First-principles data

Within LDA, NbW7 [P4/mmm] (+1.2% uniaxial strain along [110]) is found to have a calculated band gap of 0.00 eV. Within GAM, Y4GeBiSe2 [Imma] (46% unlike-species pairs, Imma ordering) (remark: doubtful: it includes the strain energy of another functional's geometry) is found to have a ΔE relative to the P2/m configuration of 0.247 meV per atom. ordered Ge0.9Sn0.1 [I-4] was studied in PET-MAD-S 1.6 (machine-learned potential), where its volume equals 24.1 Å^3/atom. Within HSE06, LaNiAl [C2/m] is found to have a K_0 of 68 GPa. Within PET-MAD-S 1.6 (machine-learned potential), PbHg2ZnTe4 [R3m] is found to have a lowest zone-center optical phonon frequency (negative if imaginary) of -36.09 cm^-1. Si4CSn3 [Cm] was studied in r2SCAN, where its volume equals 21.8 Å^3/atom. Within evGW0@r2SCAN, tetragonal bismuthyl bromide [P4/nmm] (-3% biaxial strain parallel to (001)) is found to have an absorption edge at α = 10 μm⁻¹ of 5.370 eV, a reflectance (589 nm) of 16.39 %, a real part of the complex refractive index at 589 nm of 2.361, an extinction coefficient k at 589 nm of 0.000, a real part of the complex refractive index at 193 nm of 3.334 and an extinction coefficient k at 193 nm of 1.657. In the lab, BiOBr (layered BiOBr, P4/nmm) shows a refractive index of 2.2 (nanostructure, at 1550 nm, in the basal plane, spectral ellipsometry). Within rev-vdW-DF2, arsenic monosulfide [C2/c] (at a pressure of 1.5 GPa) is found to have a longest As–neighbour distance in the first coordination sphere of 2.283 Å and a volumetric change of -8.120 %. An ultrathin sheet of CrAsS4 was studied in LDA, where its magnetic moment per atom equals 0.32 μ_B/atom. Within GW (G0W0@HSE06), Co4AsP3O4 [Cm] is found to have a calculated band gap of 2.41 eV. BWO [C2/m] (-2% biaxial strain parallel to (100)) was studied in r2SCAN, where its calculated band gap equals 2.27 eV. Within CHGNet 0.3.0 (machine-learned potential), ScRh4In3 [Pmmm] (uniaxially strained by -1.5% along [010]) is found to have an E_strain of 0.639 meV per atom and an axial stress under uniaxial loading (tensile positive) of -0.734 GPa. Within PBEsol, ordered PbSn2Cd0.5Hg0.5Te4 [Fmmm] is found to have a volume of 30.6 Å^3/atom. ordered Rb0.5Na0.5TaO3 [Amm2] was studied in PBEsol, where its mean clamped-ion dielectric constant equals 5.546 and its mean long-wavelength refractive index equals 2.355. Ti4GeSe10 [P-3m1] (constrained to the Ti4SnSe10 lattice) was studied in GFN1-xTB (tight binding), where its near-Fermi-level density of states (DOS, window half-width ≈ 0.4 eV) equals 1.593 states/eV per atom. Within PBEsol, FeCoNi6 [Cmcm] (under biaxial strain of +1% in the (010) plane, other dimensions fixed) is found to have a mean NN distance of 2.455 Å, a minimum distance from Ni to its nearest neighbors of 2.450 Å and a longest Ni–neighbour distance in the first coordination sphere of 2.514 Å.